{"compound": "Sn4PbS5", "space_group": "I4/mmm", "method": "DFT-PBEsol", "unit cell dimension a [angstrom]": 4.084, "c [angstrom]": 28.89, "mass density [g/cm³]": 5.807, "average nearest-neighbor distance ⟨dNN⟩ [angstrom]": 2.843, "observed": "Sn4PbS5 (montesite): density 5.66 g/cm³ (natural, massive; species status uncertain)"}
{"compound": "MoTaV2C4", "space_group": "C2/m", "method": "DFT-PBEsol", "unit cell dimension a [angstrom]": 9.950, "unit cell dimension b [angstrom]": 3.013, "c [angstrom]": 5.257, "mass density [g/cm³]": 9.131, "average nearest-neighbor distance ⟨dNN⟩ [angstrom]": 2.082, "interaxial angle β in the conventional cell [deg]": 99.92}
{"compound": "KLiNb2O6", "space_group": "R3m", "system": "+1.6% biaxial strain in the (0001) plane", "method": "DFT-r2SCAN", "unit cell dimension a [angstrom]": 5.849, "mass density [g/cm³]": 3.408, "average nearest-neighbor distance ⟨dNN⟩ [angstrom]": 1.933, "shortest O nearest-neighbour distance [angstrom]": 1.798, "maximum distance from O to its first-shell neighbors [angstrom]": 1.844, "strain perpendicular to the (0001) plane [%]": -0.447}
{"compound": "ordered Hf0.25Zr0.75O2", "space_group": "C2/m", "system": "16 GPa", "method": "DFT-r2SCAN", "unit cell dimension a [angstrom]": 11.69, "unit cell dimension b [angstrom]": 3.526, "c [angstrom]": 6.106, "mass density [g/cm³]": 7.772, "average nearest-neighbor distance ⟨dNN⟩ [angstrom]": 2.151, "shortest Hf nearest-neighbour distance [angstrom]": 2.142}
{"compound": "Sr2HfSnO6", "space_group": "C2/m", "system": "at 8 GPa", "method": "DFT-PBEsol", "unit cell dimension a [angstrom]": 9.769, "unit cell dimension b [angstrom]": 5.643, "c [angstrom]": 5.701, "mass density [g/cm³]": 7.391, "average nearest-neighbor distance ⟨dNN⟩ [angstrom]": 2.117, "shortest O nearest-neighbour distance [angstrom]": 2.034}
{"compound": "Na8MnO6", "space_group": "P63cm", "method": "PBE+U", "unit cell dimension a [angstrom]": 6.344, "c [angstrom]": 12.87}
{"compound": "FeB-type LaSi", "space_group": "Pnma", "system": "at 2 GPa", "method": "DFT-PBEsol", "unit cell dimension a [angstrom]": 8.286, "unit cell dimension b [angstrom]": 3.925, "c [angstrom]": 5.937, "mass density [g/cm³]": 5.745, "average nearest-neighbor distance ⟨dNN⟩ [angstrom]": 2.778, "shortest La nearest-neighbour distance [angstrom]": 3.087, "observed": "LaSi (Pnma): a = 8.392, b = 3.999, c = 6.062 Å (X-ray diffraction, on the paper's own axes); LaSi (orthorhombic, Pnma) at ambient pressure: density 5.386 g/cm³ (X-ray density)"}
{"compound": "Sr3ZrTi2O9", "space_group": "P4/mmm", "system": "-1% biaxial strain in the (110) plane", "method": "DFT-r2SCAN", "unit cell dimension a [angstrom]": 4.005, "c [angstrom]": 11.82, "mass density [g/cm³]": 5.203, "average nearest-neighbor distance ⟨dNN⟩ [angstrom]": 2.120, "shortest Ti nearest-neighbour distance [angstrom]": 1.900, "maximum distance from Ti to its first-shell neighbors [angstrom]": 2.002}
{"compound": "L12 Ni3Fe", "space_group": "Pm-3m", "method": "DFT-PBE", "unit cell dimension a [angstrom]": 3.541, "mass density [g/cm³]": 8.672, "average nearest-neighbor distance ⟨dNN⟩ [angstrom]": 2.504, "observed": "a = 3.552 Å (ordered Cu3Au type)"}
{"compound": "ordered W0.5Mo0.5N", "space_group": "Imm2", "method": "DFT-r2SCAN", "unit cell dimension a [angstrom]": 2.863, "unit cell dimension b [angstrom]": 5.739, "c [angstrom]": 4.960, "mass density [g/cm³]": 12.54, "average nearest-neighbor distance ⟨dNN⟩ [angstrom]": 2.166, "shortest Mo nearest-neighbour distance [angstrom]": 2.166}
{"compound": "W2MoO9", "space_group": "Cmmm", "system": "-0.75% uniaxial strain along [010]", "method": "DFT-PBE", "unit cell dimension a [angstrom]": 7.472, "unit cell dimension b [angstrom]": 12.79, "c [angstrom]": 3.831, "mass density [g/cm³]": 5.510, "average nearest-neighbor distance ⟨dNN⟩ [angstrom]": 1.912, "shortest O nearest-neighbour distance [angstrom]": 1.904}
{"compound": "Sn2Zr2SSe7", "system": "freestanding sheet, uniaxially strained in-plane by -1.2%, normal to a shortest lattice vector", "method": "DFT-PBEsol", "unit cell dimension a [angstrom]": 7.437, "unit cell dimension b [angstrom]": 13.14, "average nearest-neighbor distance ⟨dNN⟩ [angstrom]": 2.634, "height difference Δz between the highest and lowest atoms [angstrom]": 3.271, "shortest S nearest-neighbour distance [angstrom]": 2.510, "maximum distance from S to its first-shell neighbors [angstrom]": 2.601}